Within PBE0, the Y_{Hf}–N_{O} pair in baddeleyite-type HfO2 is found to have a metastable ε(0/−) − Ev of 2.43 eV and a metastable ε(−/2−) − Ev of 2.39 eV.
Within r2SCAN, a configurationally random alloy of Dy0.5Gd1.5O3 [Ia-3, #206] is found to have a formation enthalpy of -3.77 eV per atom.
Cd_{Na} in cubic Na2PtH6 (sodium platinum hydride) [Fm-3m, #225] was studied in r2SCAN with HSE06 band edges (remark: further charges may be stable), where its unpaired-electron count n_unp at a net charge of +1 equals 0.00 and its unpaired-electron count n_unp at a net charge of 0 equals 1.
a (101)-oriented tetragonal Sr3AlO4F surface [I4/mcm, #140] (terminated by half a layer of O2F, with Sr, O, SrAl, O, Sr, O2F and Sr beneath) was studied in r2SCAN, where its filled surface-state position with respect to the VB maximum equals 0.27 eV, its offset of the empty surface band minimum below the bulk CBM equals 1.35 eV and its tensile surface stress τ averaged over in-plane directions equals 0.8 N/m.
Within r2SCAN+rVV10 with HSE06 band edges, As on Sb's site in SbAsTeSe2 [R3m] (in the growth that favours it most) is found to have a formation energy with the Fermi level at midgap of 0.10 eV.
Within HSE06, a (0001)-oriented trigonal Ho2O2S surface [P-3m1, #164] (O-terminated, with Ho beneath, from the bulk band edges) (remark: 4f levels left out) is found to have a CBM depth below vacuum of 1.83 eV.
Within r2SCAN, a (010)-oriented monoclinic K2NaCo(CN)6 surface [P21/c, #14] (N-terminated, with CN and C beneath, from the bulk band edges) is found to have a CBM depth below vacuum of 3.44 eV.
Sr4Mn3Ge3O15 [P63/m] was studied in r2SCAN, where its volume per atom equals 13.3 Å³ per atom. As measured, it has a volume of 13.28 Å³/atom (293 K, diffraction).